Relaxed structures from a DFT study of interstitial Ar in MgF2 (P42/mnm)

They can include metastable forms and reference structures, such as a clean host or a free molecule. Learned potentials proposed many of the starting structures, and made any amorphous part.

A periodic cell (ArF52Mg26, charge +2), relaxed in HSE06:
79
Lattice="9.2388 0 -3.0447 0 4.6194 -9.1341 4.6194 9.2388 0" pbc="T T T"
Mg 7.033 7.04 -10.764
F 8.32 5.599 -10.688
F 10.036 8.342 -10.719
Mg 11.723 11.558 -10.745
F 10.089 12.723 -10.709
F 8.442 10.383 -10.483
Ar 4.661 5.749 -9.566
Mg 9.245 4.649 -9.161
F 1.365 6.072 -9.15
Mg 4.572 9.226 -9.156
F 10.701 10.629 -9.155
F 7.551 12.536 -9.158
F 10.5 6.13 -9.111
F 3.101 7.915 -9.15
F 7.729 7.883 -9.124
Mg 9.272 9.071 -9.129
F 5.993 10.572 -9.131
Mg 9.28 11.923 -9.138
F 12.45 12.485 -9.149
F 6.63 5.578 -8.704
F 8.46 10.382 -7.801
F 5.457 3.505 -7.615
F 8.348 5.652 -7.629
Mg 2.244 6.959 -7.587
F 5.44 8.244 -7.646
F 10.074 8.324 -7.569
F 3.784 10.168 -7.612
F 13.006 10.191 -7.622
Mg 6.752 11.562 -7.586
Mg 11.698 11.578 -7.556
F 5.409 12.949 -7.627
Mg 6.964 7.105 -7.452
F 3.543 5.621 -7.312
F 3.154 3.195 -6.125
F 7.813 3.325 -6.072
Mg 4.583 4.618 -6.117
Mg 9.22 4.684 -6.087
F 6.054 6.025 -6.078
F 10.632 6.019 -6.116
F 3.082 7.967 -6.073
Mg 4.602 9.201 -6.081
Mg 9.274 9.333 -6.089
F 6.043 10.565 -6.081
F 10.717 10.634 -6.109
F 7.798 8.019 -6.024
F 8.326 1.005 -4.583
Mg 2.318 2.331 -4.579
Mg 6.895 2.357 -4.576
F 0.852 3.716 -4.574
F 5.45 3.667 -4.584
F 10.02 3.824 -4.551
F 3.692 5.53 -4.553
F 8.341 5.662 -4.588
Mg 2.306 6.92 -4.581
Mg 11.56 6.926 -4.62
F 10.159 8.312 -4.632
F 8.385 10.195 -4.555
Mg 6.881 6.947 -4.54
F 5.479 8.303 -4.548
Mg 9.22 0.064 -3.082
F 7.783 3.384 -3.09
Mg 4.577 4.597 -3.068
F 10.71 6.02 -3.055
F 3.178 7.862 -3.079
F 12.453 7.899 -3.114
Mg 9.293 9.116 -3.136
Mg 4.547 9.239 -3.056
F 1.374 1.41 -3.047
F 6.022 1.372 -2.995
F 3.132 3.256 -3.008
Mg 9.196 4.786 -3.046
F 6.028 5.941 -3.046
F 7.809 7.803 -3.014
F 3.172 0.84 -1.947
F 5.429 8.342 -1.562
Mg 2.091 2.509 -1.506
F 5.493 3.636 -1.508
F 3.731 5.545 -1.54
Mg 6.728 6.926 -1.548

A periodic cell (ArF52Mg26), relaxed in HSE06 with forces of up to 0.18 eV/Å left:
79
Lattice="9.2388 0 -3.0447 0 4.6194 -9.1341 4.6194 9.2388 0" pbc="T T T"
Mg 9.201 4.671 -12.149
F 8.312 10.133 -10.702
F 10.164 12.954 -10.66
F 8.268 5.407 -10.563
Mg 6.964 6.88 -10.627
F 10.243 8.38 -10.588
Mg 11.588 11.573 -10.647
F 6.014 10.623 -9.153
Mg 4.623 4.601 -9.143
Mg 9.275 4.59 -9.116
F 1.393 6.041 -9.095
F 6.002 6.022 -9.127
F 10.659 6.01 -9.142
F 3.218 7.82 -9.145
F 7.833 7.845 -9.132
Mg 4.62 9.217 -9.142
Mg 9.232 9.261 -9.133
F 10.638 10.66 -9.139
F 7.851 12.441 -9.135
F 12.488 12.432 -9.11
F 5.542 3.7 -7.62
F 3.728 5.532 -7.633
F 8.346 5.531 -7.611
Mg 2.336 6.924 -7.603
Mg 6.921 6.912 -7.618
F 5.514 8.311 -7.627
F 10.138 8.315 -7.626
F 12.957 10.142 -7.611
F 3.73 10.156 -7.623
F 8.331 10.172 -7.627
Mg 6.893 11.538 -7.638
Mg 11.571 11.544 -7.613
F 5.499 12.931 -7.634
F 3.082 3.265 -6.158
F 10.784 5.964 -6.166
F 7.794 7.918 -6.159
F 10.673 10.563 -6.156
Mg 4.568 4.561 -6.127
Mg 9.3 4.657 -6.107
F 6.043 6 -6.06
F 3.253 7.837 -6.096
Mg 9.232 9.244 -6.116
Mg 4.614 9.263 -6.109
F 6.015 10.634 -6.106
F 7.821 3.232 -6.045
F 5.12 3.319 -4.704
F 8.738 5.917 -4.707
Mg 6.888 2.159 -4.598
Mg 2.322 2.302 -4.582
F 0.901 3.681 -4.557
F 10.141 3.712 -4.575
F 3.734 5.527 -4.621
Mg 11.524 6.934 -4.575
Mg 2.34 6.954 -4.595
Mg 6.965 7.072 -4.604
F 5.557 8.4 -4.618
F 10.152 8.354 -4.582
F 8.312 10.118 -4.572
F 12.918 10.082 -4.609
Ar 6.932 4.625 -3.81
F 1.394 1.387 -3.056
F 3.216 7.846 -3.053
F 12.456 7.853 -3.063
F 6.031 1.388 -3.019
F 3.13 3.229 -3.01
Mg 9.394 4.59 -3.006
Mg 4.448 4.655 -3.028
F 10.7 6.022 -2.996
F 7.828 7.848 -3.03
Mg 4.644 9.198 -3.045
Mg 9.239 9.238 -3.04
F 8.21 2.829 -2.895
F 5.645 6.419 -2.914
F 5.529 3.719 -1.579
F 3.704 0.903 -1.523
Mg 2.276 2.27 -1.515
F 3.632 5.488 -1.463
Mg 6.882 6.991 -1.503
F 5.587 8.471 -1.44

A periodic cell (ArF52Mg26, charge +2), relaxed in DD-RSH-CAM:
79
Lattice="9.2388 0 -3.0447 0 4.6194 -9.1341 4.6194 9.2388 0" pbc="T T T"
Mg 7.089 7.08 -10.772
F 8.294 5.598 -10.654
F 10.061 8.352 -10.727
Mg 11.722 11.543 -10.74
F 10.047 12.687 -10.705
F 8.459 10.369 -10.476
Ar 4.721 5.718 -9.698
F 3.146 7.831 -9.186
F 10.704 10.626 -9.163
F 12.413 12.498 -9.155
Mg 9.213 4.681 -9.115
F 1.331 6.085 -9.147
F 10.541 6.115 -9.118
F 7.789 7.859 -9.124
Mg 9.3 9.053 -9.135
Mg 4.582 9.213 -9.148
F 5.965 10.598 -9.127
Mg 9.26 11.842 -9.133
F 7.551 12.482 -9.145
F 6.183 5.903 -8.886
F 8.481 10.371 -7.826
F 5.452 3.501 -7.666
F 0.775 3.745 -7.605
F 8.327 5.62 -7.6
Mg 2.26 6.937 -7.593
F 5.489 8.275 -7.635
F 10.092 8.336 -7.573
F 3.765 10.132 -7.617
F 12.982 10.174 -7.633
Mg 6.719 11.583 -7.574
Mg 11.704 11.589 -7.557
Mg 7.005 7.056 -7.453
F 3.614 5.632 -7.391
F 3.143 3.183 -6.118
F 7.814 3.311 -6.069
Mg 4.571 4.619 -6.128
Mg 9.205 4.722 -6.103
F 6.063 6.033 -6.073
F 10.663 6.029 -6.109
F 3.108 7.926 -6.083
Mg 4.605 9.193 -6.08
Mg 9.286 9.322 -6.092
F 6.024 10.585 -6.082
F 10.701 10.656 -6.111
F 7.816 7.993 -6.028
F 8.304 0.988 -4.567
Mg 2.283 2.317 -4.561
Mg 6.896 2.36 -4.586
F 0.848 3.736 -4.573
F 5.456 3.68 -4.587
F 10.034 3.848 -4.572
F 3.7 5.514 -4.564
F 8.343 5.673 -4.56
Mg 2.321 6.918 -4.576
Mg 11.591 6.918 -4.626
F 10.175 8.308 -4.639
Mg 6.87 6.952 -4.536
F 5.48 8.321 -4.549
F 8.384 10.159 -4.542
Mg 9.284 9.074 -3.173
Mg 9.19 0.067 -3.061
F 7.807 3.378 -3.107
Mg 4.57 4.587 -3.074
Mg 9.23 4.78 -3.066
F 10.722 6.03 -3.064
F 3.203 7.855 -3.076
F 12.443 7.886 -3.097
Mg 4.563 9.271 -3.054
F 1.336 1.447 -3.046
F 6.027 1.379 -2.979
F 3.152 3.205 -2.999
F 6.017 5.961 -3.033
F 7.768 7.84 -3.001
F 3.395 0.862 -1.597
Mg 2.042 2.471 -1.54
F 5.521 3.628 -1.496
F 3.744 5.511 -1.538
Mg 6.702 6.943 -1.538
F 5.418 8.368 -1.539

A periodic cell (ArF52Mg26), relaxed in DD-RSH-CAM with forces of up to 0.15 eV/Å left:
79
Lattice="9.2388 0 -3.0447 0 4.6194 -9.1341 4.6194 9.2388 0" pbc="T T T"
Mg 9.211 4.663 -12.149
F 8.334 10.128 -10.697
F 10.154 12.961 -10.661
F 8.29 5.406 -10.568
Mg 6.97 6.867 -10.626
F 10.237 8.38 -10.589
Mg 11.584 11.571 -10.647
F 6.019 10.635 -9.15
Mg 4.622 4.602 -9.143
Mg 9.27 4.59 -9.117
F 1.402 6.044 -9.098
F 6.014 6.021 -9.126
F 10.668 6.016 -9.14
F 3.213 7.816 -9.141
F 7.828 7.832 -9.132
Mg 4.618 9.222 -9.14
Mg 9.235 9.255 -9.132
F 10.644 10.663 -9.139
F 7.839 12.441 -9.136
F 12.476 12.429 -9.111
F 5.528 3.704 -7.621
F 3.728 5.521 -7.632
F 8.354 5.524 -7.611
Mg 2.335 6.922 -7.604
Mg 6.923 6.916 -7.619
F 5.51 8.322 -7.629
F 10.137 8.325 -7.625
F 3.732 10.149 -7.621
F 12.959 10.136 -7.614
F 8.334 10.16 -7.63
Mg 6.893 11.536 -7.636
Mg 11.567 11.543 -7.617
F 5.5 12.937 -7.628
F 3.081 3.242 -6.157
F 10.784 5.985 -6.162
F 7.796 7.912 -6.158
F 10.672 10.568 -6.157
Mg 4.553 4.557 -6.128
Mg 9.312 4.662 -6.109
F 6.048 6.022 -6.063
F 3.246 7.829 -6.095
Mg 9.233 9.243 -6.117
Mg 4.612 9.262 -6.11
F 6.015 10.638 -6.106
F 7.814 3.212 -6.05
F 5.127 3.35 -4.718
F 8.729 5.884 -4.721
Mg 6.891 2.14 -4.61
Mg 2.314 2.297 -4.583
F 0.902 3.695 -4.56
F 10.139 3.72 -4.568
F 3.735 5.516 -4.609
Mg 11.529 6.94 -4.574
Mg 2.341 6.953 -4.593
Mg 6.957 7.093 -4.613
F 5.546 8.408 -4.615
F 10.144 8.357 -4.581
F 8.319 10.116 -4.572
F 12.924 10.078 -4.603
Ar 6.928 4.623 -3.811
F 1.399 1.392 -3.052
F 3.215 7.843 -3.052
F 12.448 7.851 -3.056
F 6.036 1.393 -3.029
F 3.123 3.218 -3.012
Mg 4.433 4.646 -3.017
Mg 9.411 4.593 -2.999
F 10.707 6.03 -2.999
F 7.823 7.843 -3.04
Mg 4.638 9.206 -3.045
Mg 9.238 9.238 -3.043
F 8.182 2.841 -2.878
F 5.678 6.407 -2.901
F 5.509 3.723 -1.572
F 3.711 0.897 -1.525
Mg 2.278 2.273 -1.512
F 3.635 5.486 -1.465
Mg 6.876 7.001 -1.502
F 5.568 8.469 -1.446
